First-principles data

formula & symmetry & system & theory & remark & calculated E_gap [eV] & expt. \\
\hline
Ta2NbPO10 & Pmm2 & on the lattice of Ta2NbVO10 & GGA-PBEsol & - & 0.37 & - \\
TaVN2 & P-6 & +0.75% uniaxial strain parallel to [1-100] & GGA-PBE & - & 0.00 & - \\
MoTaTe4 & P-6m2 & - & optB88-vdW & - & 0.00 & - \\
WSSe & P3m1 & - & PBE0@PBE & - & 1.89 & WSSe (P3m1): optical gap 1.89 eV (film, 1 layer, 4 K, reflectance contrast and photoluminescence) \\
ZnTe & Cmcm & fixed MnTe cell & WC & - & 0.00 & unstrained ZnTe (sphalerite, F-43m): band gap 2.25 eV (at Γ) \\
BaCaZr2O6 & I-42m & - & GGA-PBEsol & - & 3.69 & - \\
ThOs2B2 & Fddd & under biaxial strain of +0.5% in the (010) plane & r2SCAN+SOC & - & 0.00 & - \\
InGaAl2O6 & R3 & under biaxial strain of +1.2% in the (0001) plane & PBE0@PBE & - & 5.18 & - \\
Ge4SSe2Te & Pm & -2.25% uniaxial strain parallel to [010] & GLLB-SC & - & 0.83 & - \\
MgZnO2 & P3m1 & under biaxial strain of +2.4% in the (0001) plane & HSE06@PBE & - & 3.42 & Mg0.5Zn0.5O (alloy): band gap 4.5 eV (film) \\
WMoO6 & Pm & - & GW (G0W0 from PBE) & - & 2.81 & - \\
HfMoCN & P3m1 & under biaxial strain of -1.5% in the (0001) plane & GGA-PBEsol & - & 0.00 & - \\
Mg2LaNi9 & R-3m & - & PW91 & - & 0.00 & - \\
BaSrZrPbO6 & Pmm2 & - & HSE03 & - & 2.53 & - \\
Cs2LiAgCl4 & P4mm & - & rSCAN & - & 3.20 & - \\
Pb2ZrTiO6 & R3m & - & HSE06 hybrid DFT & doubtful: the step to a band edge, which was taken from another method's bands, may not hold here & 4.07 & - \\
AgBGe & P63/mmc & fixed AgBSi cell & GGA-PBEsol & - & 0.00 & - \\
wurtzite CdS & - & under biaxial strain of +1% in the (0001) plane & HSE06@PBE & - & 2.10 & unstrained CdS (P63mc): band gap 2.41 eV \\
HfSnSe2Te2 & - & nanosheet & AM05 & - & 0.00 & - \\
3C-SiC & F-43m & +3% shear strain between [001] and [110] & GW (G0W0 from LDA) & - & 2.13 & unstrained SiC (cubic 3C zincblende, F-43m): band gap 2.4 eV \\
Al2BiAs & P-4m2 & - & GGA-PBEsol & doubtful: the gap is so narrow that the bands may be crossed or inverted & 0.10 & - \\
AgLiCl2 & R-3m & +1% uniaxial strain parallel to [0001] & HSE06@PBE & - & 4.13 & - \\
Pb2ZnO3 & P4mm & - & HSE06@PBE & - & 2.49 & - \\
Cd2SeS & Pmn21 & - & revPBE & - & 0.82 & - \\
CaMgNH & C2 & - & PBE0@PBE & - & 4.28 & - \\
MgSO & R3m & +1.6% (0001) biaxial strain, out-of-plane dimension fixed & GGA-PBEsol & - & 0.00 & - \\
TiSiC2 & P3m1 & -0.8% uniaxial strain parallel to [11-20] & GGA-PBEsol & - & 0.73 & - \\
InScN2 & R3m & - & HSE06 hybrid DFT & - & 2.22 & - \\
WZrN2 & Pmma & - & r2SCAN meta-GGA & - & 0.00 & - \\
LiTl2InF6 & Fm-3m & +2% uniaxial strain parallel to [001] & GGA-PBE & - & 4.05 & - \\
In2SeS & R3m & +3.38% shear strain between [1-100] and [0001] & r2SCAN+rVV10 & - & 0.85 & - \\
CdZnPt2F12 & P-1 & -4.5% biaxial strain in the (001) plane & HSE06@PBE & - & 4.11 & - \\